Computed values

| compound | space group | case | experimental value | functional | remark | result |
|---|---|---|---|---|---|---|
| Sb2AlAs3 | P3m1 | - | - | DFT-PBE | without LO-TO splitting | highest zone-center phonon frequency 385 cm-1 |
| CrGeTe2 | Pnnm | -0.8% biaxial strain in the (001) plane | - | DFT-PBE | - | lattice constant a 6.745 Å; lattice constant b 7.255 Å; lattice constant c 4.131 Å; density 6.240 g/cm³; mean distance to the nearest neighbour 2.872 Å; shortest distance from Ge to its first shell of neighbours 2.912 Å |
| CoPtCu2 intermetallic | P2/m, monoclinic | in the unit cell of CoPtNi2 | - | WC | - | density of states within about 0.2 eV of the Fermi level 0.979 states/eV per atom; mean Fermi velocity 2.875 10⁵ m/s; spin polarisation near the Fermi level -55.87 %; largest spin moment on one atom 1.572 μB |
| ilmenite-type zinc metatitanate | - | (11-20)-plane biaxial strain: +2.4%, cell clamped out of plane | - | MACE-MPA-0 (machine-learned potential) | - | energy relative to the unstrained cell 13.68 meV/atom; mean in-plane stress, positive in tension 8.034 GPa |
| PbTiO2Se | P4/mmm, tetragonal | - | - | DFT-HSE06 | doubtful: the step to a band edge, which was taken from another method's bands, may not hold here | calculated band gap 0.48 eV |
| TiSiC2 | P3m1, trigonal | - | - | DFT-PBE | - | volume 11.8 Å³/atom |
| cubic potassium niobate | - | - | - | DFT-HSE06 | - | calculated smallest direct gap 3.333 eV |
| BaPbZr2O6 | Cm | - | - | DFT-r2SCAN | doubtful | hole mass (harmonic mean over directions) 1.669 m_e |
| cubic perovskite rubidium zinc fluoride | Pm-3m, cubic | sheared by +1.5% between the [110] and [001] axes | - | BLYP | - | energy relative to the unstrained cell 0.388 meV/atom; shear stress 0.552 GPa |
| Ti2CN | Pmm2 | -0.8% uniaxial strain along [010] | - | DFT-r2SCAN | - | lattice constant a 2.683 Å; lattice constant b 2.951 Å; lattice constant c 5.156 Å; density 4.953 g/cm³; mean distance to the nearest neighbour 2.170 Å; shortest distance from C to its first shell of neighbours 2.169 Å |
| HFeS2 | Cmcm, orthorhombic | - | - | DFT-PBEsol | - | density 3.772 g/cm³; mean distance to the nearest neighbour 1.918 Å; lattice constant a 3.328 Å; lattice constant b 14.66 Å; lattice constant c 4.366 Å; mean distance from the S site to its first shell of neighbours 2.057 Å |
| Sr3ZrHfTiO9 | Amm2, orthorhombic | (100)-plane biaxial strain: +1.5%, cell clamped out of plane | - | DFT-r2SCAN | - | hole mass (harmonic mean over directions) 1.458 m_e; energy relative to the unstrained cell 7.073 meV/atom; mean in-plane stress, positive in tension 5.763 GPa |
| Ti3Mn3Sn2 | P-6m2 | +1% uniaxial strain along [0001], other dimensions held | - | DFT-PBE | doubtful | density of states within about 0.2 eV of the Fermi level 1.213 states/eV per atom; spin polarisation near the Fermi level -25.99 %; largest spin moment on one atom 2.811 μB; energy relative to the unstrained cell 0.831 meV/atom; uniaxial stress, positive in tension 1.528 GPa |
| TiSiO4 | Pnc2 | - | - | DFT-PBE | without LO-TO splitting | highest zone-center phonon frequency 828 cm-1 |
| rutile germanium dioxide | - | - | shear modulus 150.8 GPa (rutile structure, 298 K, isotropic average), Young's modulus 378 GPa (tetragonal, isotropic average), C11 337.2 GPa (single crystal, ultrasonics), C12 188.2 GPa (rutile structure, 298 K), C13 187.4 GPa (single crystal, ultrasonics) | DFT-PBE | - | shear modulus (Hill average) 122.2 GPa; Young's modulus (Hill average) 305.0 GPa; elastic constant C11 256.4 GPa; elastic constant C12 140.1 GPa; elastic constant C13 151.7 GPa |
| Fe4Co3Ni intermetallic | P4/mmm, tetragonal | - | - | PET-OMat-S (machine-learned potential) | - | bulk modulus 165 GPa |
| Ca6SiGeO2 | Imm2, orthorhombic | +1.6% uniaxial strain parallel to [100] | - | DFT-PBE | - | energy relative to the unstrained cell 1.789 meV/atom; uniaxial stress, positive in tension 1.768 GPa |
| InAlZnO4 (indium aluminum zinc oxide) | R3m, rhombohedral | - | - | DFT-PBE | - | mean electron effective mass 0.25 m_e |
| NaBaHfBiO6 | F-43m | - | - | revPBE | - | calculated band gap 1.42 eV |
| cubic gallium antimonide | - | +3% (001) biaxial strain | - | DFT-PBEsol | - | energy relative to the unstrained cell 11.74 meV/atom; mean in-plane stress, positive in tension 2.281 GPa |
| Sc2Al3In3O12 (scandium aluminum indium oxide) | R3, rhombohedral | - | - | RPBE | - | mean electron effective mass 0.35 m_e |
| Ni3In2S2 (nickel indium sulfide) | R-3m, rhombohedral | -1.5% uniaxial strain parallel to [0001] | - | DFT-PBEsol | - | calculated band gap 0.00 eV |
| strontium selenogallate | Cccm, orthorhombic | - | - | vdW-DF-cx | - | calculated smallest direct gap 1.908 eV |
| CdCl2 | - | sheet | - | GLLB-SC | - | mean electron effective mass 0.55 m_e |